First-principles data

tetragonal Ge₂AsP (I4₁md, #109)
functional: HSE
V/N: 19 Å^3/atom

monoclinic Ti₂Ni₃ (C2/m, #12), keeping the Ti₂Pt₃ lattice
functional: EAM (force field)
lowest optical-branch frequency at the BZ center (negative for an imaginary mode): 101.0 cm⁻¹

TaMoSi (Cmcm)
functional: HSEsol+SOC
mean density of states in a window of roughly ±0.2 eV centred on EF: 0.375 states/eV per atom

monoclinic Zr₂Te₃SeCl₄ (Cm, #8), [100]–[010] shear strain: +3%
functional: LDA
calculated bandgap: 0.9 eV

hexagonal MoNi₃ (P6₃/mmc, #194)
functional: EAM (force field)
lowest optical-branch frequency at the BZ center (negative for an imaginary mode): -91.02 cm⁻¹

orthorhombic Li₂SiS₃ (Cmc2₁, #36), under 6 GPa pressure
functional: HSE
V/N: 17 Å^3/atom

Pb4SnTe5 (R-3m), -3% biaxial strain in the (0001) plane
functional: r²SCAN
remark: without LO-TO splitting
top zone-centre optical mode: 135 cm⁻¹

FrCs2I3F6 (C2/m)
functional: r²SCAN
lowest optical-branch frequency at the BZ center (negative for an imaginary mode): 12.95 cm⁻¹
relative permittivity εr (electronic contribution, averaged over directions): 2.700
direction-averaged n(0): 1.643

α-Ti (P63/mmc), +1% uniaxial strain along [11-20]
functional: r2SCAN+rVV10
calculated bandgap: 0.0 eV
experiment: unstrained Ti (P63/mmc): band gap = 0 eV (a metal, no gap)

rhombohedral CdYAsSe (R3m, #160)
functional: GGA-PBEsol
directional harmonic mean hole mass ⟨1/mh*⟩⁻¹: 1.399 m_0
polycrystalline shear modulus in the Voigt-Reuss-Hill approximation: 7.84 GPa
Hill-averaged Young's modulus: 22.31 GPa
C11: 59.44 GPa
C12: 39.66 GPa

1T-ZrSe2 (P-3m1)
functional: r2SCAN+D3(BJ)
cell parameter a: 3.785 Å
c: 6.170 Å
ρ: 5.404 g/cm3
average nearest-neighbor distance: 2.689 Å
Se–neighbour distance averaged over the 3 closest atoms: 2.689 Å
experiment: a = 3.798, c = 6.192 Å (hexagonal), density = 5.48 g/cm³ (hexagonal)

LaY2TiO (P4/mmm), on the lattice of LaY2ZrO
functional: HSE
total magnetic moment per atom: 0.6 Bohr magnetons per atom

monoclinic SnGeSTe (Pm, #6)
functional: GGA-PBEsol
lowest optical-branch frequency at the BZ center (negative for an imaginary mode): 54.31 cm⁻¹

orthorhombic Na₂Li₄AsSb (Pmm2, #25)
functional: HSE
calculated bandgap: 1.2 eV

tetragonal AgGaGe₅ (P4/mmm, #123)
functional: N12
V/N: 19 Å^3/atom

Si4C3Ge (P-43m), -1.5% biaxial strain in the (001) plane
functional: LDA
V/N: 12 Å^3/atom

tetragonal W₃MoRu₂ (P4/mmm, #123)
functional: GGA-PBEsol
enthalpy of formation: 0.2 eV per atom

Ti6PtAu (Pm-3)
functional: rSCAN
mean density of states in a window of roughly ±0.2 eV centred on EF: 1.062 states/eV per atom

NaS2F2 (C2/m)
functional: r²SCAN
enthalpy of formation: -1.4 eV per atom

tetragonal Ti₂Au₄Ni₂B (I4/mmm, #139)
functional: SevenNet-l3i5 (machine-learned potential)
enthalpy of formation: 0.0 eV per atom

orthorhombic AgTaNbMo₃ (Cmm2, #35)
functional: PET-MAD-S 1.6 (machine-learned potential)
lowest optical-branch frequency at the BZ center (negative for an imaginary mode): 35.92 cm⁻¹

In3GaP3As (Cm)
functional: r²SCAN
remark: without LO-TO splitting
top zone-centre optical mode: 350 cm⁻¹

cubic MnRhPtGa (F4̄3m, #216)
functional: WC
mean density of states in a window of roughly ±0.2 eV centred on EF: 0.554 states/eV per atom
average Fermi velocity: 4.222 10⁵ m/s
degree of spin polarisation around EF: -16.33 %
maximum site-projected spin moment: 3.698 Bohr magnetons

trigonal SrMn₂Sb₂ (P3̄m1, #164), -1% isotropic strain within the (0001) plane
functional: SevenNet-l3i5 (machine-learned potential)
remark: not the ground state; without LO-TO splitting
top zone-centre optical mode: 135 cm⁻¹